{"compound": "Fe3TlTe3", "space_group": "P63/m, hexagonal", "system": "+0.8% axial strain in the [0001] direction", "method": "GGA-PBE", "magnetization M [μB/atom]": 0.89}
{"compound": "Heusler Ni2FeSi", "method": "GGA-PBEsol", "magnetization M [μB/atom]": 0.75}
{"compound": "MnFePtNi", "space_group": "Pmmm, orthorhombic", "method": "GGA-PBEsol", "remark": "not the ground state", "magnetization M [μB/atom]": 1.40}
{"compound": "Rb4FeSbCl12", "space_group": "P4/mmm", "system": "-2% biaxial strain in the (001) plane", "method": "LDA", "magnetization M [μB/atom]": 0.27}
{"compound": "CoPd", "space_group": "P-6m2", "measured": "CoPd (Fm-3m): saturation moment per atom = 1.16 μB (extrapolated to 0 K and infinite field, magnetic induction)", "method": "WC", "magnetization M [μB/atom]": 1.09}
{"compound": "Cr2SbTe", "space_group": "P-6m2, hexagonal", "system": "(0001) in-plane biaxial strain of +2.4%", "method": "LDA", "magnetization M [μB/atom]": 1.64}
{"compound": "NiSnO3", "space_group": "R-3, rhombohedral", "method": "GGA-PBE", "magnetization M [μB/atom]": 0.00}
{"compound": "RuCoNiAl", "space_group": "F-43m, cubic", "method": "WC", "magnetization M [μB/atom]": 0.44}
{"compound": "Fe2CoPd", "space_group": "P4/mmm, tetragonal", "system": "shear strain of +3% between the [100] and [001] directions", "method": "r²SCAN", "magnetization M [μB/atom]": 2.08}
{"compound": "MnFeGa2F10", "space_group": "C2/m", "system": "+1.5% biaxial strain in the (001) plane", "method": "GGA-PBE", "magnetization M [μB/atom]": 0.64}
{"compound": "Zr3VO8", "space_group": "Pm-3m, cubic", "system": "at 2 gigapascals", "method": "r²SCAN", "magnetization M [μB/atom]": 0.08}
{"compound": "L12 FePd3", "measured": "saturation moment per atom = 1.147 μB (experimental moment per unit cell)", "method": "GGA-PBEsol", "magnetization M [μB/atom]": 1.09}
{"compound": "BaCoV3O8", "space_group": "R-3m, rhombohedral", "method": "r²SCAN", "magnetization M [μB/atom]": 0.46}
{"compound": "Mn3PtZn4", "space_group": "Cmmm, orthorhombic", "system": "in the ferromagnetic phase", "method": "r²SCAN", "magnetization M [μB/atom]": 1.39}
{"compound": "Cr2AlAs", "space_group": "P21, monoclinic", "system": "(100) in-plane biaxial strain of +1.5%", "method": "GGA-PBEsol", "magnetization M [μB/atom]": 0.26}
{"compound": "GdAuSi2", "space_group": "Immm, orthorhombic", "method": "PBE+U", "magnetization M [μB/atom]": 0.00}
{"compound": "NiCrO4", "space_group": "Cmcm", "system": "+0.5% uniaxial strain along [100]", "method": "GGA-PBEsol", "magnetization M [μB/atom]": 0.33}
{"compound": "L10 NiFe", "space_group": "P4/mmm, tetragonal", "system": "at 3 gigapascals", "measured": "Fe0.5Ni0.5 (alloy, Fm-3m) at ambient pressure: saturation moment per atom = 1.69 μB (experimental value quoted from Swartzendruber et al.)", "method": "GGA-PBEsol", "magnetization M [μB/atom]": 1.55}
{"compound": "CrFe2Co2Ni7", "space_group": "P-4m2, tetragonal", "method": "vdW-DF-cx", "magnetization M [μB/atom]": 1.03}
{"compound": "PdNi3", "space_group": "P4/mmm, tetragonal", "measured": "Ni0.75Pd0.25 (alloy, Fm-3m): saturation moment per atom = 0.59 μB", "method": "PW91", "magnetization M [μB/atom]": 0.52}
{"compound": "ordered W0.5Mo0.5Co3", "space_group": "P-6m2, hexagonal", "method": "RPBE", "magnetization M [μB/atom]": 0.19}
{"compound": "BaEuSi4", "space_group": "P-3m1, trigonal", "method": "LDA (VWN)", "magnetization M [μB/atom]": 1.14}
{"compound": "W2MoReSe8", "space_group": "P3m1", "system": "at 8 GPa", "method": "PBE+D3(BJ)", "magnetization M [μB/atom]": 0.00}
{"compound": "Ti3VO6", "space_group": "R3, rhombohedral", "method": "r²SCAN", "magnetization M [μB/atom]": 0.10}